DFT-r2SCAN gives Li3Zn2B2O5(BO3) [Amm2] a formation energy from the elements of -2.3 eV atom⁻¹.

DFT-PBE gives CsSnVSe4 [P2_1] a total magnetic moment per atom of 0.0 μ_B/atom.

DFT-r2SCAN predicts that chromium vanadate [I4_1md] has a calculated band gap Eg of 0.1 eV. Experimentally, CrVO4 (phase II) has a band gap of 2.6 eV.

r2SCAN+U predicts that LaCu4Fe3O12 [Im-3] has a maximum atomic magnetic moment μ_max of 2.74 Bohr magnetons, a saturation magnetic polarisation Js of 0.00 T and a FM stabilisation energy against the most favourable competing order of -33 meV per magnetic atom.

DFT-r2SCAN predicts that Gd2ZnSb4 [P-4m2] has a maximum atomic magnetic moment μ_max of 7.09 Bohr magnetons, a saturation magnetic polarisation Js of 0.00 T, a spin polarization ratio at the Fermi energy (absolute value) of 0.0 % and a FM stabilisation energy against the most favourable competing order of -6 meV per magnetic atom.

DFT-r2SCAN gives TlCa2LuO5 [Cmc21] (no spin) a formation energy from the elements of -2.7 eV atom⁻¹.

HSEsol gives LiYP2Se6 [P-31c] a calculated minimum direct band gap of 2.62 eV and a ρ of 4.10 g/cm3.

DFT-r2SCAN gives K2BiAuO4 [C2/m] a formation energy from the elements of -1.1 eV atom⁻¹.

r2SCAN+rVV10 predicts that GaNbBr8 [Pmmn] has a total magnetic moment per atom of 0.0 μ_B/atom.

r2SCAN+rVV10 predicts that TlAgS [Pnma] has a calculated band gap Eg of 1.0 eV.

r2SCAN with independent particles and HSE06's gap, where absorption reaches 1 per μm predicts that NaCuS [P6_3/mmc] (gap: HSE06, wavelength: 589, thickness: 500) has a threshold energy hν for an absorption coefficient of 1 per micron of 1.52 eV.

DFT-r2SCAN gives KNaCrN2 [P-1] a formation energy from the elements of -0.5 eV atom⁻¹.

r2SCAN+rVV10 predicts that CaMg4CdN4 [P-3m1] has a volume of 13 Å³ per atom.

DFT-HSE06 predicts that AgBiO2 [C2/c] has a calculated band gap Eg of 2.0 eV.

PBE with spin-orbit coupling in second variation predicts that Mn6Pd6Ge5 [P-62m] has a MCA constant K from DFT-PBE of 0.11 MJ/m³, a PBE magnetic anisotropy energy (MAE) per magnetic atom of 0.031 meV and a μ_orb(PBE) of the highest-moment atom of 0.011 Bohr magnetons.

DFT-r2SCAN gives lithium orthotantalate [P2/c] a ρ of 5.92 g/cm3, an energy relative to the most stable decomposition products of -23 meV/atom and an E_coh per atom of 5.71 eV atom⁻¹.

DFT-PBE gives BaHf(BO3)2 [C2/c] a total magnetic moment per atom of 0.0 μ_B/atom.

DFT-r2SCAN gives TaOs [Pm-3m] a ρ of 19.35 g/cm3, an E_coh per atom of 8.29 eV atom⁻¹ and an electronic density of states at the Fermi level N(EF) of 1.11 per eV per atom.

DFT-r2SCAN gives sodium hexathiohypodiphosphate [C2/m] a volume of 23 Å³ per atom.

r2SCAN+rVV10 predicts that SnTaS2 [P6_3/mmc] has a volume of 21 Å³ per atom. Experiment gives it a volume of 20.49 Å³/atom (diffraction).

r2SCAN+rVV10 gives MgMnSbF7 [P1] a ρ of 4.34 g/cm3 and an energy relative to the most stable decomposition products of 34 meV/atom.

DFT-HSE06 predicts that Na2TiO3 [C2/c] has a volume of 13 Å³ per atom.

DFT-PBE gives SiB2O5 [P2_1] a formation energy from the elements of -2.4 eV atom⁻¹.

DFT-r2SCAN predicts that Mg3Ni2Cu3Sb3 [P3m1] has a G of 23 GPa and an elastic modulus (E) of 63 GPa.